Calculations on BaAg2SnS4 (I222) with RPBE yield a calculated smallest direct gap of 1.29 eV.
Calculations on skutterudite CoAs3 with revPBE (remark: without LO-TO splitting) yield a highest optical phonon frequency at Γ of 300 cm^-1.
Calculations on hexagonal Ti5Si3 with r2SCAN yield a binding energy per atom relative to free atoms of 5.48 eV atom⁻¹.
With B3LYP, we obtain for defect chalcopyrite HgGa2S4 (I-4) a V/N of 24.4 Å^3/atom. Experimentally, it has a volume of 22.21 Å³/atom (diffraction).
Calculations on perovskite KMgF3 with r2SCAN+rVV10 (remark: the highest polar mode's) yield a zone-center transverse-optic mode frequency ωTO of 491 cm^-1.
Calculations on CsCl-type CsBr with revPBE+D3 yield a G_iso of 7.56 GPa, an E_iso of 18.8 GPa, an isotropic transverse contraction ratio of 0.240, an elastic modulus C11 of 26.2 GPa, an elastic modulus C12 of 4.9 GPa and an elastic modulus C13 of 4.9 GPa. Experiment gives it a shear modulus of 8.9 GPa (298 K, Hill average of single-crystal elastic constants, ultrasonic), a Young's modulus of 23 GPa (cubic, 293 K, polycrystal average from single-crystal data), a Poisson's ratio of 0.27, a C11 of 31 GPa (single crystal, 293 K, ultrasonic) and a C12 of 8.07 GPa (CsCl type, single crystal, 298 K, adiabatic).
Calculations on Mn3Sn (P6_3/mmc) with optB88-vdW (remark: in its own antiferromagnetic order) yield a net magnetic moment μ of 0.00 μB/atom.
With r2SCANh, we obtain for B20 CoSi a Co spin moment of 0.00 μ_B.
Calculations on Cr2AlC MAX phase with vdW-DF2 yield a compressional wave velocity vp of 7.71 km s⁻¹, a vT of 4.72 km s⁻¹ and a characteristic Debye temperature Θ of 683 K. Measurements on it find a longitudinal speed of sound of 7.215 km/s (polycrystal, ultrasonic speeds of sound), a transverse speed of sound of 4.45 km/s (polycrystal, ultrasonic speeds of sound) and a Debye temperature of 648 K (211 MAX phase, calorimetric).
Calculations on LiNO3 (R-3c) with r2SCAN0 yield a V/N of 9.3 Å^3/atom.
Calculations on magnesite (MgCO3) with rVV10 yield a G_iso of 66.9 GPa, an E_iso of 167 GPa, an isotropic transverse contraction ratio of 0.252, an elastic modulus C11 of 254 GPa, an elastic modulus C12 of 73.8 GPa and an elastic modulus C13 of 59.6 GPa. In experiments on it, the shear modulus is 67.93 GPa (calcite type, 298 K, Hill average from measured single-crystal stiffnesses, ultrasonic pulse), the Young's modulus is 169.7 GPa (magnesite), the Poisson's ratio is 0.25, the C11 is 259 GPa (magnesite), the C12 is 82.9 GPa (Brillouin spectroscopy) and the C13 is 58.8 GPa (magnesite, 298 K).
Calculations on Gd3Ga5O12 (Ia-3d) with r2SCAN yield a heat of formation of -2.76 eV atom⁻¹.
With HSE06+D3, we obtain for Li3Al2 (R-3m) a V/N of 14.8 Å^3/atom.
With HSEsol, we obtain for Ta4AlC3 MAX phase a V/N of 12.5 Å^3/atom. In experiments on it, the volume is 12.64 Å³/atom (293 K, diffraction).
With r2SCAN-L, we obtain for Nb3Se5Cl7 (P2_1/m) an a of 8.021 Å, a b-axis lattice constant of 12.704 Å, a unit-cell edge length c of 8.270 Å and a beta of 108.16 deg.
With vdW-DF2, we obtain for B32 LiIn a heat of formation of -0.20 eV atom⁻¹.
Calculations on ferroelectric LiNbO3 (R3c) with r2SCAN0 yield a compression modulus of 124 GPa. Measurements on it find a bulk modulus of 114.9 GPa (trigonal, single crystal, 293 K, Hill average of single-crystal constants, adiabatic, resonance).
Calculations on BaTi5O11 (P2_1/c) with PBE yield a V/N of 12.2 Å^3/atom. Experimentally, it has a volume of 11.77 Å³/atom (diffraction).
Calculations on perovskite KCuF3 (I4/mcm) with r2SCAN+D4 yield a Cu spin moment of 0.73 μ_B. In experiments on it, the ordered moment is 0.49 μB (for Cu).
With LDA, we obtain for Co2Al5 (P6_3/mmc) a V/N of 13.1 Å^3/atom. As measured, it has a volume of 13.67 Å³/atom (diffraction).
Calculations on alpha-CaSiN2 with revPBE+D3 yield an a of 5.070 Å, a b-axis lattice constant of 10.105 Å and a unit-cell edge length c of 14.820 Å. When it is measured, a = 5.123, b = 10.207, c = 14.823 Å (150 K, X-ray diffraction, on the paper's own axes).
With MACE-MPA-0 (a learned potential that was trained on PBE), at its own relaxed structure and not DFT's, we obtain for WCl6 (R-3) a V/N of 31.2 Å^3/atom. Measurements on WCl6 (R-3) find a volume of 25.50 Å³/atom (diffraction).
Calculations on BaEr2ZnO5 (Pnma) with B3LYP (remark: 4f levels left out) yield a calculated bandgap energy of 5.09 eV.
With r2SCAN, we obtain for erlichmanite (OsS2) an a of 5.648 Å. In the lab, it shows a = 5.63 Å (C2 (pyrite type), diffraction).